PbGe3Te4 (#6); r2SCAN-L (remark: doubtful: the cells may differ in a second way, such as a distortion that only some of them made, so their differences needn't come from the stated change); 50th-percentile optical transition energy 2.283 eV
H5PCl2 (#44); PBEsol+D3; enthalpy of formation -0.50 eV atom⁻¹
Ni4Mo3WSe16 (#5); HSE12; calculated E_gap 0.00 eV
Ag8Sn3 (#12); r2SCAN meta-GGA (remark: without LO-TO splitting); highest-frequency Γ mode without LO–TO splitting 135 cm-1
HgCu8 (#139); GFN1-xTB (tight binding); incompressibility 44 GPa
Fe3Ge (#221); r2SCAN meta-GGA; DOS near E_F (about ±0.2 eV) 0.395 states/eV per atom; average v_F 5.297 10⁵ m/s; spin polarization P close to the Fermi level 7.28 %; largest atomic spin magnetic moment 2.710 Bohr magnetons [experiment: ordered moment = 2.2 μB (for Fe, magnetization and Mossbauer spectroscopy)]
orthorhombic TiNiSi (#62); r2SCAN meta-GGA; DOS near E_F (about ±0.4 eV) 0.477 states/eV per atom
Ti2Fe2Rh2GaAl (#115); HSE06 hybrid DFT; enthalpy of formation -0.67 eV atom⁻¹
SrAsH (#160), under biaxial strain of +1.5% in the (0001) plane, other dimensions fixed; B1WC; threshold energy for strong absorption (10 per micrometer) 2.724 eV; reflectance at 589 nm 21.49 %; index of refraction n for 589 nm light 2.728; imaginary refractive index (589 nm) 0.000; index of refraction n for 193 nm light 2.297; imaginary refractive index (193 nm) 1.583
ZrNbMnFe (#216); PBEsol+SOC; DOS near E_F (about ±0.2 eV) 0.525 states/eV per atom
MgLiCuSiSTe3 (#1); HSE06 hybrid DFT; threshold energy for strong absorption (10 per micrometer) 2.961 eV; reflectance at 589 nm 21.65 %; index of refraction n for 589 nm light 2.740; imaginary refractive index (589 nm) 0.005; index of refraction n for 193 nm light 2.261; imaginary refractive index (193 nm) 1.930
NaScTi2O6 (#146); DFT (PBEsol); lowest optical-branch frequency at the BZ center (negative for an imaginary mode) 165.3 cm-1; mean high-frequency relative permittivity 5.762; static refractive index n(0) averaged over directions 2.400; optical anisotropy Δn (n_e − n_o) -0.135
ZnBi2Se4 (#160); optB88-vdW; calculated E_gap 0.48 eV
MnO4 (#10), in the ferromagnetic phase; rev-vdW-DF2; total magnetic moment per atom 0.20 Bohr magnetons per atom
Ni7AuIn4 (P-6m2); r2SCAN meta-GGA; density ρ 10.18 g/cm^3; average nearest-neighbor distance 2.531 Å; cell parameter a 4.353 Å; lattice parameter c 10.61 Å; mean bond length between the Au site and its 11 nearest neighbours 2.771 Å
ZrPdNi2Si4 (#6); SevenNet-l3i5 (machine-learned potential); incompressibility 149 GPa